DFT results

Compound	Symmetry	System	expt.	Theory	Remark	Result
In₂TlRbCl₄	P2/m, No. 10	-	-	HSE12	doubtful	average electron effective mass 0.38 mₑ
ordered ZnSiP₁.₅Sb₀.₅	C2, No. 5	-	-	PBEsol	-	density 4.054 g/cm^3; average nearest-neighbor distance 2.318 angstrom; lattice constant a 12.03 angstrom; length of lattice vector b 5.503 angstrom; lattice parameter c 5.549 angstrom; β (conventional cell) 116.4 deg
Cd5ZnSSe5	P3m1	-2% biaxial strain in the (0001) plane	-	Stillinger-Weber (force field)	-	strain energy per atom 8.410 meV/atom; average of the two in-plane principal stresses (tension taken as positive) -2.631 GPa
stillwellite-type PbBPO₅	-	-	-	LDA	-	hole effective mass (harmonic mean over directions) 1.754 mₑ
InMg₂SbO₆	R3, No. 146	-	-	HSE06	-	V/N 11.2 A^3/atom
2H-AlCuO₂	-	(101̄0) plane strained biaxially by +1.5%	unstrained AlCuO2 (P63/mmc): a = 2.858, c = 11.293 Å (diffraction); unstrained AlCuO2 (delafossite, R-3m): density 5.06 g/cm³	HSE06	-	lattice parameter c 11.48 angstrom; density 4.984 g/cm^3; average nearest-neighbor distance 1.897 angstrom; d_min(Al–first shell) 1.903 angstrom; largest Al–ligand distance in the first coordination shell 1.929 angstrom; perpendicular strain ε⊥ along the (101̄0) normal -0.786 %
AlGaZnS₄	I4̄, No. 82	(001) plane strained biaxially by -1.2%	-	r2SCAN	-	perpendicular strain ε⊥ along the (001) normal 1.151 %
PtZnLa₂O₆	R3̄, No. 148	-	-	MACE-MPA-0 (machine-learned potential)	-	energy difference ΔE with respect to the P21/c phase 20.55 meV/atom
Al₂CuNi₃	P3m1, No. 156	-	-	LDA	-	DOS within ~0.2 eV of EF 0.673 states/eV per atom
SbGaS2Se	Cmc21	-	-	r2SCAN	-	hole effective mass (harmonic mean over directions) 0.772 mₑ
InSr₄Si₃	Pmm2, No. 25	-	-	MACE-MPA-0 (machine-learned potential)	-	lowest optical-branch frequency at the BZ center (negative for an imaginary mode) 45.32 cm-1
GaAu₂NiSc₄	R3̄m, No. 166	-	-	MACE-MPA-0 (machine-learned potential)	-	Hill-averaged shear modulus GH 34.76 GPa; Young's modulus E in the Hill approximation 91.81 GPa; elastic tensor component C11 137.4 GPa; elastic tensor component C12 66.77 GPa; elastic tensor component C13 53.72 GPa; elastic tensor component C33 145.2 GPa